Calculated properties

## Cs2RbCuSiTe4 (Cm)
DFT-r2SCAN results
incompressibility: 13 GPa

## W2Ta3B12 (R-3m)
DFT-r2SCAN results
incompressibility: 303 GPa

## Bi8Cd4Sr9Te (Pbam)
r2SCAN+rVV10 results
incompressibility: 35 GPa

## ordered Hg0.2Zn0.8Te (P21)
r2SCAN+rVV10 results
incompressibility: 50 GPa

## BaGa4Te7 (Pmn21)
DFT-r2SCAN results
incompressibility: 18 GPa

## ScAlCO (P3m1)
r2SCAN+rVV10 results
incompressibility: 187 GPa

## TiCu2Se3 (Pmmn)
DFT-r2SCAN results
incompressibility: 20 GPa

## AuCs2 (Pbcn)
DFT-r2SCAN results
incompressibility: 6 GPa

## Sc2Sn3TeO12 (Cmm2)
DFT-r2SCAN results
incompressibility: 196 GPa

## ordered W0.5Mo0.5O3 (Pc)
DFT-r2SCAN results
incompressibility: 43 GPa

## Ti2Tl2O7 (P21)
DFT-r2SCAN results
incompressibility: 139 GPa

## BeMnB3 (P2/m)
DFT-PBEsol results
incompressibility: 241 GPa

## (C2H6)(CH4)(HCl)2(PCl2F) (P1)
r2SCAN+rVV10 results
incompressibility: 6 GPa

## CrAlBeO4 (Pnma)
r2SCAN+U results
incompressibility: 230 GPa

## GaCu3S4 (P-43m)
DFT-r2SCAN results
incompressibility: 88 GPa

## NiBa2TeO6 (P-3m1)
r2SCAN+U results
incompressibility: 121 GPa
observed: NiBa2TeO6 (12-layer polytype, R-3m): bulk modulus = 102 GPa (powder, synchrotron XRD in diamond anvil cell)

## HfZrON2 (Ibca)
DFT-r2SCAN results
incompressibility: 223 GPa

## Mg2MnCu3Sb2As (Imm2)
DFT-r2SCAN results
incompressibility: 81 GPa

## Mg2CdTe3 (P3m1)
r2SCAN+rVV10 results
incompressibility: 40 GPa

## SnAs2Te4 (R-3m)
r2SCAN+rVV10 results
incompressibility: 36 GPa

## CsBaBi (P4/nmm)
DFT-r2SCAN results
incompressibility: 12 GPa

## Sc4AsSe3 (R-3m)
DFT-r2SCAN results
incompressibility: 87 GPa

## layered lithium cobalt oxide (R-3m)
r2SCAN+U results
incompressibility: 164 GPa
observed: bulk modulus = 149 GPa

## TiAlTlSiO6 (I41/a)
r2SCAN+U results
incompressibility: 36 GPa